First-principles data

We ran GGA-PBE on Na2TaBiO6 (P4/mmm, tetragonal) ([100] axis strained uniaxially by +1%) and found that its volume is 13.7 Å³/atom.

We ran GGA-PBEsol on WSbO5 (Pnma, orthorhombic) and found that its volume is 16.7 Å³/atom.

We ran GGA-PBE on MnFeNi4Pt2 (P-4m2, tetragonal) and found that its volume is 12.7 Å³/atom.

When cubic dirubidium selenide is calculated with r²SCAN, the volume is 43.5 Å³/atom. Experiment gives Rb2Se (Fm-3m) a volume of 42.97 Å³/atom (diffraction).

When Sb4S3Te3 (C2/m) (at 2 GPa) is calculated with PBE+D3(BJ), the volume is 26.9 Å³/atom.

When In3GaAs4 (P-43m, cubic) is calculated with GGA-PBEsol, the volume is 26.8 Å³/atom.

We ran GGA-PBEsol on L10 NiFe (ε_biax = -1.2% in the (001) plane) and found that its volume is 10.7 Å³/atom. Measurements on unstrained NiFe (P4/mmm) find a volume of 11.49 Å³/atom (diffraction).

We ran PET-OMAD-S (machine-learned potential) on Li3Al2Bi2 (C2/m, monoclinic) (ε_biax = -0.8% in the (100) plane) and found that its volume is 22.5 Å³/atom.

We ran GGA-PBEsol on Zn5S4Se (R3m) (+1% uniaxial strain along [1-100]) and found that its volume is 19.9 Å³/atom.

When manganese bismuthide (P63/mmc, hexagonal) (ε_biax = -1.2% in the (0001) plane) is calculated with GGA-PBEsol, the volume is 21.3 Å³/atom. In experiments on unstrained MnBi (P63/mmc), the volume is 24.50 Å³/atom (diffraction).

When Al2PSb (P3m1, trigonal) is calculated with r²SCAN, the volume is 24.7 Å³/atom.

We ran PET-OMat-S (machine-learned potential) on Li2H2PCl (Pm, monoclinic) and found that its volume is 14.8 Å³/atom.

When Ba2HfZrO6 (P4/mmm) is calculated with LDA, the volume is 14.1 Å³/atom.

When SnWO5 (I4mm) is calculated with GGA-PBE, the volume is 19.1 Å³/atom.

When TiPdSi2 (Pmn21, orthorhombic) ([001] axis strained uniaxially by +0.5%) is calculated with GGA-PBEsol, the volume is 14.1 Å³/atom.

When GeSi2 (Imma, orthorhombic) (at 6 gigapascals) is calculated with LDA, the volume is 19.5 Å³/atom.

We ran MACE-MPA-0 (machine-learned potential) on Ti2Ta2Ru5Al (Amm2, orthorhombic) ([001] axis strained uniaxially by +1%) and found that its volume is 14.9 Å³/atom.

We ran PET-OMat-S (machine-learned potential) on Fe4Ni (Fmmm, orthorhombic) and found that its volume is 11.4 Å³/atom.

We ran MACE-MPA-0+D3(BJ) (machine-learned potential) on ScCu2GaO4 (P-3m1, trigonal) (at 3 gigapascals) and found that its volume is 11.8 Å³/atom.

We ran PET-OMat-S (machine-learned potential) on ZrFe6Ga6 (Immm) and found that its volume is 13.8 Å³/atom.

When PbRu2SnO6 (P4/mmm, tetragonal) is calculated with MACE-MPA-0 (machine-learned potential), the volume is 12.8 Å³/atom.

We ran r²SCAN on zinc-blende SiGe (F-43m) (-1% biaxial strain in the (001) plane) and found that its volume is 21.0 Å³/atom.

We ran GGA-PBEsol on CrMoO6 (P4/mmm, tetragonal) and found that its volume is 12.6 Å³/atom.

We ran GGA-PBE on GeSi13 (R3m, rhombohedral) (ε_biax = -1% in the (0001) plane) and found that its volume is 20.3 Å³/atom.